Simulation summary

PBE predicts that La2Ge in P63/mmc has an average DOS within approximately ±0.2 eV of the Fermi level of 1.497 states/eV per atom, a G_VRH of 16.33 GPa, a Young's modulus (Voigt–Reuss–Hill average) of 44.18 GPa, an elastic constant C11 of 70.09 GPa, an elastic constant C12 of 53.72 GPa and an elastic constant C13 of 30.60 GPa.
PBEsol gives rhombohedral zinc silicon arsenide in R3m, rhombohedral a formation enthalpy of -0.07 eV atom⁻¹. In experiments on ZnSiAs2 (I-42d), the formation enthalpy is -92.9 kJ/mol.
PBEsol gives cubic PtLu2Li in Fm-3m, cubic (+1.6% uniaxial deformation along [001], cell otherwise fixed) an average DOS within approximately ±0.2 eV of the Fermi level of 0.713 states/eV per atom, an average band velocity magnitude at EF of 3.166 10⁵ m/s, a strain energy of 1.881 meV per atom and a tension-positive uniaxial stress of 2.137 GPa.
GFN1-xTB (tight binding) predicts that zinc-blende SiGe has a relative energy E_rel (reference: Cm structure) of 2.00 meV per atom.
rSCAN predicts that tetragonal GeSiO4 in I-4, tetragonal ((001) in-plane biaxial strain of -3%) (remark: doubtful: it includes the strain energy of another functional's geometry) has a strain energy of 3.979 meV per atom.
rev-vdW-DF2 predicts that monoclinic Sn4S2SeTe in Pm, monoclinic has an a-axis lattice constant of 4.600 Å, a b of 4.161 Å, a c-axis lattice parameter of 11.60 Å, a ρ of 5.575 g cm⁻³, an average nearest-neighbor distance of 2.710 Å and a lattice angle β of the conventional cell of 90.50 deg.
PET-OMat-S (machine-learned potential) gives tetragonal AlCo3Pd3Fe in P-4m2, tetragonal a lowest zone-center optical phonon frequency (negative if imaginary) of 95.51 1/cm.
SCAN predicts that tetragonal RhLaGe3 in I4mm, tetragonal ((110) in-plane biaxial strain of +2.4%) has an average DOS within approximately ±0.2 eV of the Fermi level of 0.304 states/eV per atom.
PET-OMAD-S+D3(BJ) (machine-learned potential) gives Ga6PAs5 in P3m1 (+2.4% biaxial strain in the (10-10) plane) a mean atomic volume of 22.3 Å³ per atom.
PBE+D3(BJ) predicts that trigonal SnZrHfSe6 in P3m1, trigonal (remark: doubtful: the gap is so narrow that the bands may be inverted) has an electron band mass of 0.40 m_0.
PBEsol gives Hf3ZrS8 in Amm2 a mean atomic volume of 19.8 Å³ per atom.
PBE0@PBE predicts that Na2H6SeSO10 in P1 has a theoretical band gap Eg of 6.88 eV.
PBEsol predicts that tetragonal Ni3PtCo3W in P-4m2, tetragonal (+2% uniaxial deformation along [110], cell otherwise fixed) has a net spin moment of 0.41 μ_B/atom.
PBE predicts that tetragonal VCaSrO4 in I4mm, tetragonal has an average DOS within approximately ±0.2 eV of the Fermi level of 0.318 states/eV per atom, a degree of spin polarisation around EF of 82.97 % and a maximum site-projected spin moment of 0.621 Bohr magnetons.
PBE gives Si2N2O in Cmc21 (-1% uniaxial strain along [100]) a theoretical minimum direct band gap of 4.994 eV.
r2SCAN predicts that tetragonal hafnium germanate in I4_1/a, tetragonal (at 10 gigapascals) has a volumetric strain of -3.760 %.
PBEsol gives cubic palladium disulfide in Pa-3, cubic (fixed PdSe2 cell) a theoretical band gap Eg of 0.00 eV. Measurements on unstrained PdS2 (Pbca) find a band gap of 0.7 eV.
rev-vdW-DF2 gives rhombohedral SnNiS3 in R3m, rhombohedral a ρ of 4.917 g cm⁻³, an average nearest-neighbor distance of 2.429 Å, an a-axis lattice constant of 3.573 Å, a c-axis lattice parameter of 25.07 Å and an avg. NN distance at the Ni site (6 neighbors) of 2.346 Å.
PBE+U predicts that tetragonal manganese chromite in I4_1/amd, tetragonal has an a-axis lattice constant of 6.091 Å and a c-axis lattice parameter of 8.546 Å.
PBE predicts that ZrTiO4 in I-4m2 has a direction-averaged hole mass mh (harmonic mean) of 2.857 m_0.
r2SCAN predicts that tetragonal In5SbAs4 in I-4m2, tetragonal has a formation enthalpy of -0.35 eV atom⁻¹.
LDA gives rock-salt indium nitride (under uniaxial strain of +1.5% in the [001] direction) a theoretical band gap Eg of 0.18 eV. Measurements on unstrained InN (phase not stated) find a band gap of 0.7 eV (approximate, revised value).
revPBE predicts that orthorhombic AlInPAs in Pmm2, orthorhombic ((001) in-plane biaxial strain of +3%) has a theoretical band gap Eg of 0.91 eV.
PBEsol predicts that trigonal Cd2SSe in P3m1, trigonal ((0001) in-plane biaxial strain of -3%) has a mean atomic volume of 25.4 Å³ per atom.